crystal & space group & system & experiment & theory & remark & result \\
\hline
Nb14ZnSn & P4/mmm & Nb-site Zr (site 1 of 5), 1 out of 28 & - & r2SCAN & - & lattice constant a 6.637 Å; lattice constant c 6.598 Å; mean distance from the doped site to its 8 nearest neighbours 2.851 Å; change in volume per atom 0.630 % \\
SrMg2H6 & P-31m & - & - & HSE06 & - & lattice constant a 5.133 Å; lattice constant c 5.130 Å \\
HfSnSSe3 & P3m1 & - & - & r2SCAN+D3(BJ) & - & lattice constant a 3.751 Å; lattice constant c 24.61 Å \\
In5AlP4Sb2 & P1 & P-site Ge (site 2 of 4), 1 out of 8 & - & r2SCAN & - & lattice constant a 4.267 Å; lattice constant b 7.438 Å; lattice constant c 11.41 Å; mean distance from the doped site to its 4 nearest neighbours 2.574 Å; change in volume per atom 0.881 % \\
Zr2Fe2In & P4/mbm & Zr-site Na, 1 out of 12 & - & r2SCAN & - & lattice constant a 7.226 Å; lattice constant c 3.495 Å; mean distance from the doped site to its 6 nearest neighbours 2.838 Å; change in volume per atom 0.838 % \\
SnPt2O6 & C2/m & - & - & r2SCAN+D3(BJ) & - & lattice constant a 12.38 Å; lattice constant b 3.159 Å; lattice constant c 5.594 Å; density 9.190 g/cm³; mean distance to the nearest neighbour 2.035 Å; β of the conventional cell 92.11 ° \\
MgGeP2 & I-42d & Mg-site Ag, with 6.25% silver & - & r2SCAN & - & lattice constant a 5.775 Å; lattice constant c 10.55 Å; mean distance from the doped site to its 4 nearest neighbours 2.496 Å; change in volume per atom -0.294 % \\
Y5AuTe4 & - & (001) film, about 9 Å thick (on the ordered crystal's own axes) & - & PBEsol & - & lattice constant a 9.544 Å; mean distance to the nearest neighbour 2.916 Å; height between the outermost atoms 6.487 Å \\
Ag3AsO4 & P-43n & Pt substituting for Ag, 1 in 12 & - & r2SCAN & - & lattice constant a 6.130 Å; mean distance from the doped site to its 4 nearest neighbours 2.056 Å; change in volume per atom -0.466 % \\
ordered Sn0.5Ge1.5C3 & R3m & - & - & r2SCAN+rVV10 & - & lattice constant a 2.932 Å; lattice constant c 46.99 Å; density 5.822 g/cm³; mean distance to the nearest neighbour 1.832 Å; mean distance from C to its nearest neighbour 1.580 Å \\
Y3PdAuAgIn3 & P3 & - & - & r2SCAN & - & lattice constant a 7.854 Å; lattice constant c 3.782 Å \\
ordered NaCl0.8Br0.2 & C2/m & - & - & HSE06 & - & lattice constant a 13.42 Å; lattice constant b 4.046 Å; lattice constant c 9.918 Å; density 2.385 g/cm³; mean distance to the nearest neighbour 2.816 Å; β of the conventional cell 119.5 ° \\
6R-CaSi2 & R-3m & Na substituting for Ca, 1 in 8 & - & r2SCAN & - & lattice constant a 3.850 Å; lattice constant c 30.77 Å; mean distance from the doped site to its 7 nearest neighbours 3.071 Å; change in volume per atom 0.432 % \\
In2S2Te & I41md & - & - & PBEsol & - & lattice constant a 7.537 Å; lattice constant c 10.95 Å \\
KLiCd3O4 & Cm & Cd-site Hg (site 2 of 3), with 11.1% mercury & - & HSE06 & - & lattice constant a 11.87 Å; lattice constant b 3.619 Å; lattice constant c 8.605 Å; mean distance from the doped site to its 4 nearest neighbours 2.269 Å; change in volume per atom 0.594 % \\
C11b Ti2Pd & - & Pd-site Ge, 1 out of 9 & - & r2SCAN & - & lattice constant a 3.111 Å; lattice constant c 9.907 Å; mean distance from the doped site to its 8 nearest neighbours 2.731 Å; change in volume per atom 0.317 % \\
OsTlO3 & R-3 & - & - & r2SCAN & doubtful & lattice constant a 5.382 Å; lattice constant c 20.00 Å; mean distance to the nearest neighbour 2.073 Å; mean distance from Os to its 6 nearest neighbours 1.960 Å \\
TaAs & I41md & Ta-site Ti, 1 out of 18 & - & r2SCAN & - & lattice constant a 3.439 Å; lattice constant c 11.72 Å; mean distance from the doped site to its 6 nearest neighbours 2.595 Å; change in volume per atom -0.171 % \\
BaYIn2 & P4/mmm & Ca substituting for Ba, 1 in 8 & - & r2SCAN & - & lattice constant a 3.970 Å; lattice constant c 8.006 Å; mean distance from the doped site to its 14 nearest neighbours 3.758 Å; change in volume per atom -1.493 % \\
Heusler Co2MnGa & Fm-3m & In substituting for Mn, 1 in 8 & - & r2SCAN & - & lattice constant a 5.729 Å; mean distance from the doped site to its 8 nearest neighbours 2.523 Å; change in volume per atom 2.764 % \\
ordered CaHf0.5Zr0.5Sb2 & P2/m & - & - & r2SCAN & - & lattice constant a 7.311 Å; lattice constant b 4.216 Å; lattice constant c 7.697 Å \\
Lu3Au3Sb4 & I-43d & Sb-site As, 1 out of 16 & - & HSE06 & - & lattice constant a 9.772 Å; mean distance from the doped site to its 3 nearest neighbours 2.669 Å; change in volume per atom -0.703 % \\
tetragonal BaFe2As2 & - & Ba-site Ca, 1 out of 5 & - & r2SCAN & - & lattice constant a 3.921 Å; lattice constant c 12.39 Å; mean distance from the doped site to its 22 nearest neighbours 3.651 Å; change in volume per atom -2.233 % \\
ScO2 & C2/m & - & - & HSE06 & - & lattice constant a 6.552 Å; lattice constant b 3.364 Å; lattice constant c 5.742 Å; density 4.060 g/cm³; mean distance to the nearest neighbour 1.882 Å; β of the conventional cell 95.73 ° \\
6R-TaSe2 & - & Ta-site La (site 1 of 2), 1 out of 8 & - & r2SCAN+rVV10 & - & lattice constant a 3.582 Å; lattice constant c 37.72 Å; mean distance from the doped site to its 6 nearest neighbours 2.822 Å; change in volume per atom 5.831 % \\
ordered MoS1.25Te0.75 & Pm & - & - & r2SCAN+D3(BJ) & - & lattice constant a 5.686 Å; lattice constant b 3.302 Å; lattice constant c 13.38 Å \\
TaAlB & C2/c & B-site Ga, 1 out of 10 & - & r2SCAN & - & lattice constant a 3.350 Å; lattice constant b 14.57 Å; lattice constant c 3.152 Å; mean distance from the doped site to its 2 nearest neighbours 2.066 Å; change in volume per atom 3.088 % \\
RbBiF6 & R-3 & - & a = 7.71, c = 7.89 Å (powder) & r2SCAN & - & lattice constant a 7.712 Å; lattice constant c 7.797 Å; density 5.067 g/cm³; mean distance to the nearest neighbour 2.124 Å; shortest distance between two atoms 2.006 Å \\
α-CaB2H8 & Fddd & - & - & r2SCAN & - & lattice constant a 7.368 Å; lattice constant b 8.714 Å; lattice constant c 12.89 Å \\
ordered GeS0.25Se0.75 & P21 & Se-site Sb (site 1 of 3), 1 out of 12 & - & r2SCAN+rVV10 & - & lattice constant a 7.509 Å; lattice constant b 4.484 Å; lattice constant c 11.61 Å; mean distance from the doped site to its 3 nearest neighbours 2.711 Å; change in volume per atom 0.398 % \\
Ca2Ni6GeC & R-3m & Ni-site Ag, 1 out of 24 & - & r2SCAN & - & lattice constant a 5.350 Å; lattice constant c 17.26 Å; mean distance from the doped site to its nearest neighbour 2.179 Å; change in volume per atom 1.695 % \\
CdZn3Se3Te & R3m & - & - & r2SCAN & - & lattice constant a 8.348 Å; lattice constant c 10.18 Å \\